crystal; symmetry; case; theory; result; experimental value
CoLi2O3; Immm, No. 71; -; r2SCAN+U; net magnetic moment 0.0 μB/atom; -
Li2O3Sn; C2/c, No. 15; -; r2SCAN; formation energy -2.1 eV/atom; -
PtZnSi; Pnma; -; r2SCAN; volume 15 Å³/atom; -
BaCo2HoO5; P4/mmm, No. 123; -; r2SCAN; formation energy -2.3 eV/atom; -
I3La3Ru; P21/m, No. 11; -; HSE06+D3; volume 34 Å³/atom; volume 36.19 Å³/atom (293 K, diffraction)
CaZn(AsO4)(OH); P212121; -; r2SCAN+rVV10; volume 11 Å³/atom; volume 11.15 Å³/atom (diffraction)
Ga3Si6Tc5Zn; P-1, No. 2; -; r2SCAN, of the electrons alone, at long wavelengths; "refractive index 4.482; birefringence 0.372"; -
Ge3NiSr; I4mm, No. 107; -; r2SCAN; phonon-limited resistivity at 300 K along the best direction in r2SCAN 17.77 μΩ cm; -
rutile-type O2Zr; -; -; r2SCAN; "density 5.31 g/cm³; energy above competing phases 62 meV/atom"; O2Zr (α, P21/c): density 5.68 g/cm³
Mo5Nb; P-3m1, No. 164; wavelength: 633, thickness: 10; r2SCAN; "least plasma energy over polarisations 7.97 eV; ratio of the second-greatest to the greatest of the three principal plasma energies 0.99; reflectance at 633 nm 59 %; plasmonic quality −ε1/ε2 at 633 nm 0.02; lightness L* 82; redness a* -1"; -
FLuS; Pnma, No. 62; -; r2SCAN; formation energy -3.2 eV/atom; -
Ni2Sc2Sn; P4/mbm, No. 127; -; r2SCAN+rVV10; "width of the hyperbolic range of photon energy 0.00 eV; chroma C* 3; lightness L* 78; redness a* 3; yellowness b* 0.00; least plasma energy over polarisations 3.07 eV"; -
Ba2BiO6Pt; Fm-3m, No. 225; -; r2SCAN; net magnetic moment 0.1 μB/atom; -
AsBrGa; R-3m, No. 166; -; r2SCAN+rVV10; volume 27 Å³/atom; -
F3Sb; C2, No. 5; -; HSE06+D3; "theoretical least direct gap 5.87 eV; density 4.13 g/cm³; energy above competing phases 36 meV/atom"; F3Sb (Ama2): density 4.38 g/cm³
SrSb2O2(CO3)2; Ccc2; -; r2SCAN; volume 13 Å³/atom; -
C3La2N6; R-3c, No. 167; -; r2SCAN; "density 3.10 g/cm³; energy above competing phases 47 meV/atom; cohesive energy 6.28 eV/atom"; -
CaCu2Ge2; I4/mmm, No. 139; -; phonons alone in PBEsol, at 300 K; mean free path of electrons at 300 K 12.5 nm; -
AuBrO; P21/c, No. 14; -; r2SCAN+D4; formation energy -0.1 eV/atom; -
CuAu-type BiLi; -; -; isotropic Eliashberg theory in PBEsol; superconducting temperature by isotropic Eliashberg theory 1.1 K; superconducting temperature 2.47 K (α, L1_0)
CaMg4Sb2Te2; P-3m1; -; optB86b-vdW; formation energy -0.8 eV/atom; -
Li4SiZn3; P-6m2, No. 187; -; r2SCAN+rVV10; "density 3.27 g/cm³; cohesive energy 2.21 eV/atom; states at Fermi level 0.434 per eV per atom"; -
BF4H3Zn2; Cm, No. 8; -; HSE06+D3; theoretical band gap 5.9 eV; -
beta-GaHO2; Pmn21, No. 31; -; r2SCAN; "electronic permittivity 3.64; lowest optical vibration at Γ 158 cm⁻¹; highest vibration at Γ, with the longitudinal shift 2968 cm⁻¹; mean frequency of the polar vibrations 312 cm⁻¹"; -